Ge4 Pb3 Si4 Sn1 [P1] was studied in PET-MAD-S 1.6 (machine-learned potential), where its volume per atom equals 27 Å³ per atom. Within PET-OMAD-S (machine-learned potential), Cd5 Mg1 S1 Se2 Te3 [Cm] is found to have a volume per atom of 30 Å³ per atom. Ga6As5N [P31m] was studied in DFT-PBEsol, where its volume per atom equals 20 Å³ per atom. Within DFT (r2SCAN), rock-salt YN [Fm-3m] is found to have a volume per atom of 15 Å³ per atom. Experimentally, YN (Fm-3m) has a volume of 14.65 Å³/atom (diffraction). Within DFT-PBEsol, rhombohedral Bi [R-3m] is found to have a volume per atom of 34 Å³ per atom. As measured, Bi (R-3m) has a volume of 34.99 Å³/atom (4 K, diffraction). ordered BaSe0.5S0.5 [P4/mmm] was studied in DFT-PBE, where its volume per atom equals 35 Å³ per atom. ordered Ga0.5Al0.5N [Cm] was studied in PET-OMAD-S (machine-learned potential), where its volume per atom equals 11 Å³ per atom. zirconium(IV) silicate (ZrSiO4) [I4_1/amd] was studied in DFT-PBEsol, where its volume per atom equals 11 Å³ per atom. In experiments on it, the volume is 10.94 Å³/atom (diffraction). ordered Sc0.5Al0.5N [P4/mmm] was studied in PET-MAD-S 1.6 (machine-learned potential), where its volume per atom equals 10 Å³ per atom. Within MACE-MPA-0 (machine-learned potential), C1 Ge3 Si4 [P-43m] is found to have a volume per atom of 18 Å³ per atom. Within MACE-MPA-0 (machine-learned potential), the scandium indium aluminum nitride Sc2In2AlN5 [C2/m] is found to have a volume per atom of 12 Å³ per atom. Within DFT-PBEsol, C1 Hf2 Si1 [Pmc2_1] is found to have a volume per atom of 14 Å³ per atom. Within r2SCAN+D3(BJ)-ATM, ordered GaP0.5Sb0.5 [R3m] is found to have a volume per atom of 24 Å³ per atom. the Ta-Mo compound TaMo3 [Fm-3m] was studied in PET-OMAD-S (machine-learned potential), where its volume per atom equals 16 Å³ per atom. Within DFT-PBEsol, CdHfO3 [C2/m] (remark: doubtful) is found to have a volume per atom of 14 Å³ per atom. Within MACE-MPA-0 (machine-learned potential), the hafnium germanide Hf2Ge [I4/mcm] is found to have a volume per atom of 19 Å³ per atom.